Simulation summary

We ran EAM (force field) on γ-TiCu in P4/nmm and found that its volume is 14.8 Å³/atom. Experimentally, it has a volume of 14.22 Å³/atom (diffraction). When GeSi5 in Imm2 is calculated with GGA-PBEsol (remark: without LO-TO splitting), the top optical phonon is 499 cm-1. We ran r²SCAN on Sc4Ru3Ir in Im-3m and found that its density is 8.540 g/cm³, its mean distance to the nearest neighbour is 2.773 Å, its lattice constant a is 6.404 Å, its mean distance from Ir to its 8 nearest neighbours is 2.773 Å and its mean distance from Ru to its 8 nearest neighbours is 2.773 Å. We ran r²SCAN on Mg2Ir3Sb in P-3m1 and found that its volume is 15.4 Å³/atom. We ran GGA-PBEsol on tetragonal BaFe₂Se₄ in No. 87 (remark: not the ground state) and found that its volume is 22.1 Å³/atom. We ran HSE on monoclinic MgCd₂ZnSe₄ in No. 8 and found that its energy of formation is -0.94 eV/atom. We ran HSE on monoclinic lithium iron(III) oxide (LiFeO₂) in No. 12 and found that its largest spin moment on one atom is 4.159 μB. When LiFeO2 (tetragonal, I41/amd) is measured, the ordered moment is 4.5 μB (for Fe, 77 K). When monoclinic CdZn₃TeSe₃ in No. 6 is calculated with rSCAN (remark: doubtful: it includes the strain energy of another functional's geometry), the energy of mixing from CdZn3Se4 and CdZn3Te4 in the Pmm2 structure is 16.12 meV/atom. We ran PBEsol+SOC on Mn2CoZn in P4mm (at 5 GPa) and found that its computed band gap is 0.00 eV. When hexagonal MoRu in No. 187 is calculated with GGA-PBEsol, the phonon-limited resistivity at 300 K is 15.6 μΩ cm. We ran mBEEF on wurtzite beryllium selenide (+1.5% (112̄0) biaxial strain) and found that its volume is 17.5 Å³/atom. When SnGeS4 in I-4 is calculated with PET-OMAD-S (machine-learned potential), the shear modulus (Hill average) is 9.86 GPa, the Young's modulus (Hill average) is 24.49 GPa, the elastic constant C11 is 29.59 GPa, the elastic constant C12 is -0.16 GPa, the elastic constant C13 is 18.09 GPa and the elastic constant C33 is 31.61 GPa. We ran r²SCAN on tetragonal LaPbO₂Br in No. 107 and found that its computed band gap is 3.44 eV. When CsNaHgSe2 in I-4m2 is calculated with DD-RSH-CAM, the computed smallest direct gap is 1.850 eV. When tetragonal BaPd₂P₄ in No. 139 is calculated with HSE, the volume is 19.8 Å³/atom. We ran PET-OMat-S (machine-learned potential) on Sc2Co3Ga in R-3m and found that its shear modulus (Hill average) is 47.30 GPa, its Young's modulus (Hill average) is 126.4 GPa, its elastic constant C11 is 208.2 GPa, its elastic constant C12 is 92.62 GPa, its elastic constant C13 is 94.76 GPa and its elastic constant C33 is 177.6 GPa. When rhombohedral Cu₃VS₃Se in No. 160 (+1.5% uniaxial deformation along [112̄0]) is calculated with GGA-PBEsol (remark: without LO-TO splitting), the top optical phonon is 444 cm-1. When monoclinic SnSi₃ in No. 8 (+3% (001) biaxial strain) is calculated with GGA-PBEsol, the energy relative to the unstrained cell is 18.34 meV/atom and the mean in-plane stress, positive in tension is 4.073 GPa. We ran OFR2 on hexagonal zirconium mononitride (ZrN) in No. 189 and found that its energy of formation is -1.68 eV/atom. When ZrN (B1, Fm-3m) is measured, the formation enthalpy is -365.5 kJ/mol. We ran r²SCAN on tetragonal ScSb₂ in No. 140 (remark: without LO-TO splitting) and found that its top optical phonon is 251 cm-1. We ran LDA on rhombohedral RbNaBr₂ in No. 166 and found that its static permittivity is 5.6. We ran r²SCAN on tetragonal Rb₂TeO₂F₄ in No. 87 (remark: doubtful) and found that its hole mass (harmonic mean over directions) is 6.338 m_e. We ran vdW-DF-cx on L12 Ni₃Ge in No. 221 and found that its lowest optical phonon at the zone centre (negative if imaginary) is 168.4 cm⁻¹. When orthorhombic Mo₃Cr in No. 71 (+2% (001) biaxial strain) is calculated with r²SCAN, the lattice constant a is 3.148 Å, the lattice constant b is 4.452 Å, the lattice constant c is 8.539 Å, the density is 9.431 g/cm³, the mean distance to the nearest neighbour is 2.642 Å and the shortest distance from Mo to its first shell of neighbours is 2.632 Å.